Computed values

(100) FeB-type titanium monosilicide surface (space group Pnma), 9.7 Å thick film by PBEsol → mean distance to the nearest neighbour 2.442 Å, distance between the film's outermost nuclei 8.073 Å, shortest distance between two atoms 2.368 Å
hexagonal boron nitride (space group P6̄m2), 2D sheet, 1-layer by HSE06 → electron affinity 1.00 eV; vs experiment: BN (cubic, F-43m): electron affinity -0.3 eV
WCrSi4 (space group Cmmm) by PET-OMat-S (machine-learned potential) → shear modulus (Hill average) 162.2 GPa, Young's modulus (Hill average) 385.7 GPa, Poisson's ratio (Hill average) 0.189, longitudinal speed of sound in a polycrystal 7.533 km/s, transverse speed of sound in a polycrystal 4.663 km/s, elastic Debye temperature 652.4 K
3R-tungsten disulfide (space group R3m), 2D sheet, N = 2 layers by LDA (remark: doubtful) → ionization energy 5.44 eV; vs experiment: WS2 (R3m): ionisation energy 5.74 eV (film, 1 layer)
rutile VO2 (space group P42/mnm), (100) surface, 11.4 Å film by PBEsol (remark: doubtful) → density of states within about 0.2 eV of the Fermi level 0.684 states/eV per atom
geikielite (MgTiO3) (space group R-3), (11-20) surface, 10.2 Å film by PET-OMAD-S (machine-learned potential) → surface energy 1.41 J/m²
PdNi5, (100) film, about 8 Å thick ({110} on the underlying cubic axes), with Pt for the outermost Ni by PBE+rVV10L → density of states within about 0.2 eV of the Fermi level 1.473 states/eV per atom, spin polarisation near the Fermi level -54.29 %, largest spin moment on one atom 0.762 μB
orthorhombic InGa₂AlP₄ (space group Amm2) by PW91 → electron effective mass 0.20 electron masses
tetragonal EuGa₄ (space group I4/mmm) by PET-OMat-S (machine-learned potential) → volume 20.9 Å³ per atom; vs experiment: volume 20.94 Å³/atom (diffraction)
Zr3Nb2Ga3 (space group P63/mcm), Zn substituting for Ga, 1 in 12 by PBEsol → lattice constant a 7.941 Å, lattice constant c 5.361 Å, mean distance from the doped site to its 11 nearest neighbours 2.865 Å, change in volume per atom -0.234 %
Cs (space group P63/mmc), (0001) surface, 17.6 Å film by r2SCAN+D3(BJ) → work function 2.04 eV; vs experiment: Cs (Im-3m): work function 1.9 eV (photoelectric)
TaNbW₂S₈, neutral vacant W site in a sheet, calculated in a cell of 36 atoms by rev-vdW-DF2 → work function 6.00 eV
monoclinic SnGeSb₄Te₈ (space group C2/m), neutral vacant Sb site (site 2 of 2), pure-element reservoirs, 42-atom supercell by LDA (remark: doubtful: it includes the strain energy of another functional's geometry) → formation energy 1.90 eV
orthorhombic NbMoS₄ (space group Pmma) by optB88-vdW → density of states within about 0.4 eV of the Fermi level 0.459 states/eV per atom
monoclinic TaSnSe₄ (space group C2/m), 2D sheet, N = 2 layers by PBE → work function 5.40 eV
Ca4Zr4S7O5 (space group P1) by PBE → formation energy -2.31 eV per atom